trigonal Al₃PAs₂ [P3m1] by LAK -> volume 22.6 Å³ per atom
Sr2GaNbO6 [I4/m] by DFT (r2SCAN) (remark: without LO-TO splitting) -> top optical phonon 835 cm⁻¹
tetragonal Ti₃Cu₂Zn [P4/mmm] by PET-OMat-S (machine-learned potential) -> volume 14.9 Å³ per atom
cubic Ni₄SnSiO₈ [F-43m], pressure: 8 GPa by DFT-PBEsol (remark: without LO-TO splitting) -> top optical phonon 767 cm⁻¹
cubic Ca₂NiSbO₆ [Fm-3m] by BLYP -> volume 12.3 Å³ per atom
monoclinic CaP₂N₄ [Cc] by optB88-vdW -> mean electron mass 0.91 electron masses
Rh2CuAl9 [P-3m1] by DFT-PBEsol (remark: without LO-TO splitting) -> top optical phonon 401 cm⁻¹
monoclinic Ga₃AlNAs₃ [Pm] by DFT (r2SCAN) -> energy of formation -0.41 eV per atom
monoclinic VPtGe [P2₁/m], under biaxial strain of +4.5% in the (100) plane by DFT (r2SCAN) -> density of states within about 0.2 eV of the Fermi level 0.592 states/eV per atom, energy relative to the unstrained cell 40.82 meV/atom, mean in-plane stress, positive in tension 8.787 GPa
rhombohedral cadmium carbodiimide (CdCN₂) [R-3m], under biaxial strain of +3% in the (11-20) plane by DFT (r2SCAN) -> volume 13.7 Å³ per atom [experimental value: unstrained CdCN2 (R-3m): volume = 13.10 Å³/atom (diffraction)]
hcp elemental iron [P6₃/mmc], biaxially strained by +1.5% in the (11-20) plane, cell otherwise fixed by DFT (r2SCAN) -> calculated band gap 0.00 eV [experimental value: unstrained Fe (Im-3m): band gap = 0 eV (a metal, no gap)]
Li5Cu3 [P4/mmm] by r²SCAN+D3(BJ) -> density of states within about 0.2 eV of the Fermi level 0.352 states/eV per atom